Computed values

When InAlAsSb (space group #25) (pressurized to 0.5 GPa) is calculated with DFT (LDA) (remark: doubtful: the gap is so narrow that the bands may be crossed or inverted), the calculated Eg^dir is 0.107 eV.
When In2Ga3SbAs4 (space group R3m) is calculated with DFT-PBEsol, the C44 is 26.55 GPa, the Poisson's ratio νH in the Hill approximation is 0.287, the empirically predicted hardness HV is 4.303 GPa, the longitudinal sound velocity vl (polycrystalline) is 4.169 km/s, the isotropic aggregate VS is 2.280 km/s and the elastic-constant Debye temperature TD is 255.3 K.
We ran hybrid DFT (HSE06) on CaNbB4 (space group #191) and found that its heat of formation is -0.56 eV atom⁻¹.
We ran hybrid DFT (HSE06) on Pt3In (space group #194) and found that its mean density of states in a window of roughly ±0.2 eV centred on EF is 0.680 states/eV per atom.
We ran PBEsol+DMFT on ZrPd2P2 (space group P-3m1) and found that its largest lasting magnetic moment of any d shell in the paramagnetic regime is 0.024 μ_B, its maximum short-time (τ = 0) d-shell moment is 0.805 μ_B and its quasiparticle mass enhancement is 1.028.
When ordered Zr0.5Ti0.5Mn2 (space group #216) is calculated with PBEsol+DMFT, the largest lasting magnetic moment of any d shell in the paramagnetic regime is 0.709 μ_B, the maximum short-time (τ = 0) d-shell moment is 2.128 μ_B and the quasiparticle mass enhancement is 1.697.
Experimentally, unstrained BaNiO3 (P63/mmc) has a volume of 13.20 Å³/atom (diffraction). When 2H-BaNiO3 (space group P63/mmc) (+1.5% biaxial strain in the (10-10) plane) is calculated with vdW-DF-C09, the mean atomic volume is 13.2 Å^3/atom.
We ran DFT (r2SCAN) on Ga2Al3P2Sb3 (space group #160) and found that its electron band mass is 0.22 mₑ.